| Crystal | Symmetry | Case | Theory | Remark | Result | experimental value |
|---|---|---|---|---|---|---|
| V3Cr3Sn2 | R32 | 1 + 1 superlattice | r²SCAN | - | volume 14.1 Å³/atom | - |
| ceria (CeO₂) | #225 | - | r2SCANh | - | theoretical band gap 3.09 eV | band gap = 3.25 eV (fluorite, powder, diffuse reflectance) |
| TaWRh4Ni2 | Cm | 2 + 2 superlattice | PET-OMat-S (machine-learned potential) | - | volume 13.8 Å³/atom | - |
| tetragonal Ge₂Ni₂Y | #129 | - | HSE12s | - | theoretical band gap 0.00 eV | - |
| orthorhombic BaGaGePtSn | #38 | 2 + 2 superlattice | HSE06 | - | density of states within about 0.4 eV of the Fermi level 0.292 states/eV per atom | - |
| monoclinic CrMnReTa₄W | #6 | 2 + 2 superlattice | HSE06 | - | theoretical band gap 0.00 eV | - |
| cubic BAs | F-43m | - | HSE06 | - | density 5.246 g/cm³; mean distance to the nearest neighbour 2.066 Å; lattice constant a 4.770 Å; mean distance from As to its 4 nearest neighbours 2.066 Å | density = 5.22 g/cm³ (zincblende, 300 K), a = 4.777 Å |
| TlRbLi2TeSe | Pmm2 | 3 + 3 superlattice | r²SCAN | doubtful: it includes the strain energy of another functional's geometry | energy of formation -1.07 eV/atom | - |
| cubic CdO (cadmium oxide) | #225 | - | AM05 | - | density of states within about 0.4 eV of the Fermi level 0.299 states/eV per atom | - |
| orthorhombic CaCu₂O₃ | #59 | - | LDA | doubtful: it includes the strain energy of another functional's geometry | energy of formation -1.57 eV/atom | - |
| VPdAu | Pmmm | 1 + 1 superlattice | rMS-RPBEl | - | density of states within about 0.4 eV of the Fermi level 0.759 states/eV per atom | - |
| trigonal Cu₃Ga₂Hf₂Ni | #156 | - | PET-OMat-S (machine-learned potential) | - | bulk modulus 136 GPa | - |
| SrCaO2 | R-3m | 1 + 1 superlattice | r²SCAN | - | hole mass (harmonic mean over directions) 0.881 m_e; shear modulus (Hill average) 68.14 GPa; Young's modulus (Hill average) 167.7 GPa; Poisson's ratio (Hill average) 0.230; longitudinal speed of sound in a polycrystal 6.753 km/s; transverse speed of sound in a polycrystal 3.997 km/s | - |
| orthorhombic HfNbPt₂Si₂ | #31 | - | GAM | - | density of states within about 0.4 eV of the Fermi level 0.472 states/eV per atom | - |
| In2AlGaN3As | P3m1 | 1 + 1 superlattice | r²SCAN | - | density 5.821 g/cm³; mean distance to the nearest neighbour 2.045 Å; lattice constant a 3.541 Å; lattice constant c 11.65 Å; mean distance from Ga to its nearest neighbour 1.937 Å; mean distance from Al to its nearest neighbour 1.864 Å | - |
| Ta2WTi | P4/mmm | - | GGA-PBEsol | - | elastic Debye temperature 233.1 K | - |